Simulation summary

hexagonal InFeO<sub>3</sub>, at a pressure of 3 GPa
functional: GGA-PBEsol
remark: not the ground state; doubtful
V/N: 11.0 Å3/atom
lab value: InFeO3 (P63/mmc) at ambient pressure: volume 11.67 Å³/atom (296 K, diffraction)

YInGe2O7 [C2], +1% biaxial strain in the (001) plane
functional: GGA-PBEsol
V/N: 13.5 Å3/atom

1T-NbTe2 [P-3m1], at 2 GPa
functional: optB88-vdW
density of states within about 0.2 eV of the Fermi energy: 0.698 states/eV per atom
mean Fermi speed: 4.127 10⁵ m/s

Bi1 Cd1 F1 Sr1 [P4/nmm, no. 129], -2% strain applied along the [110] axis
functional: HSE
theoretical band gap: 0.87 eV

Ir3 V2 [I4/mmm, no. 139]
functional: HISS
density of states within about 0.2 eV of the Fermi energy: 0.830 states/eV per atom

PbSWO6 [P3]
functional: HSE
heat of formation: -1.57 eV per atom

Ge3 Ta1 Ti2 [P2/m, no. 10]
functional: GGA-PBEsol
ρ: 8.751 g/cm^3
avg. NN distance r<sub>NN</sub>: 2.739 angstrom
a: 4.751 angstrom
lattice parameter b: 2.890 angstrom
cell parameter along the c axis: 6.864 angstrom
conventional unit-cell parameter β: 95.27 degrees

PS2 [P21]
functional: r²SCAN+D3(BJ)
mean P-site bond distance (CN = 3): 2.140 angstrom

Sn2SSe2Te [P3m1]
functional: r²SCAN+rVV10+SOC
theoretical band gap: 0.00 eV

Cd1 K1 Li1 O2 [P3m1, no. 156]
functional: MS-PBEl
effective mass of electrons: 0.33 mₑ

AgGaGeSe4 [I-4]
functional: GGA-PBEsol
V/N: 24.4 Å3/atom

Al1 As1 Ga1 In2 N3 [Pm, no. 6]
functional: HSE12s
theoretical band gap: 0.00 eV

WMoAgAl9 [P312]
functional: GGA-PBEsol
lowest optical-branch frequency at the BZ center (negative for an imaginary mode): 92.27 cm^-1

Cu1 S7 Sn1 Y3 [P6<sub>3</sub>, no. 173], +3% equibiaxial strain in (0001), other strain components zero
functional: HSE12s
theoretical smallest direct gap: 2.748 eV

NbIrNiAl [F-43m]
functional: GGA-PBEsol
V/N: 14.1 Å3/atom

Co4 Mo1 Ti5 [P4/mmm, no. 123], -0.75% isotropic strain within the (110) plane
functional: GGA-PBEsol
V/N: 13.1 Å3/atom

Au2 Bi2 O2 S1 Se1 [P4mm, no. 99]
functional: r²SCAN+rVV10
V/N: 18.1 Å3/atom

Ni1 Pt1 [P4/mmm, no. 123], lattice fixed to that of RuPt
functional: HSE
net magnetization: 0.74 μ_B/atom
lab value: unstrained Ni1 Pt1 (disordered, Fm-3m): saturation moment per atom 0.25 μB (disordered, vibrating sample magnetometer)

Hf3S2Se3Te [P3m1], -2.4% biaxial strain in the (0001) plane, other dimensions held
functional: rVV10
density of states within about 0.2 eV of the Fermi energy: 0.196 states/eV per atom
energy difference ΔE with respect to the unstrained lattice: 11.25 meV atom⁻¹
mean in-plane normal stress in the tension-positive convention: -3.155 GPa

Ca2 La1 Se3 [Immm, no. 71]
functional: rVV10
lowest optical-branch frequency at the BZ center (negative for an imaginary mode): 83.70 cm^-1

beta-MoGe<sub>2</sub>, -3.6% strain applied along the [100] axis
functional: MS-PBEl
V/N: 14.7 Å3/atom
lab value: unstrained MoGe2 (Pnma): volume 15.65 Å³/atom (diffraction)

YAu2Cd [Fm-3m]
functional: rev-vdW-DF2
density of states within about 0.2 eV of the Fermi energy: 0.524 states/eV per atom
mean Fermi speed: 7.330 10⁵ m/s

Ca1 Cu1 Ge1 Si2 [I4mm, no. 107]
functional: PET-OMat-S (machine-learned potential)
C44: 33.67 GPa
Voigt-Reuss-Hill Poisson ratio ν<sub>VRH</sub>: 0.378

wurtzite InP [P6<sub>3</sub>mc, no. 186], -0.8% isotropic strain within the (11-20) plane
functional: GFN1-xTB (tight binding)
V/N: 26.5 Å3/atom
lab value: unstrained InP (F-43m): volume 25.03 Å³/atom (diffraction)

Ge2 Ni1 Sr1 [R-3m, no. 166]
functional: HSE
remark: doubtful: it includes the strain energy of another functional's geometry
heat of formation: -0.53 eV per atom

La2 Rh1 [P-3m1, no. 164]
functional: r²SCAN
intrinsic resistivity at 300 K: 70.1 μΩ cm

O1 Sn6 [P-31m, no. 162]
functional: HSE
theoretical band gap: 0.00 eV

Co3Ga2Al [P4/mmm]
functional: PET-OMat-S (machine-learned potential)
heat of formation: -0.38 eV per atom

Ni1 Ru1 Sn4 [R-3m, no. 166]
functional: LDA
remark: doubtful: it includes the strain energy of another functional's geometry
heat of formation: -0.17 eV per atom

Cd1 S1 [C2, no. 5]
functional: PET-OMat-S+D3(BJ) (machine-learned potential)
V/N: 21.6 Å3/atom
lab value: Cd1 S1 (F-43m): volume 24.81 Å³/atom (diffraction)

Co4 Fe6 Ni1 Pd1 [C2/m, no. 12]
functional: LDA
theoretical band gap: 0.00 eV

In2 Mg1 O6 Sn1 [P-3m1, no. 164]
functional: r²SCAN+rVV10
remark: doubtful: it includes the strain energy of another functional's geometry
heat of formation: -1.91 eV per atom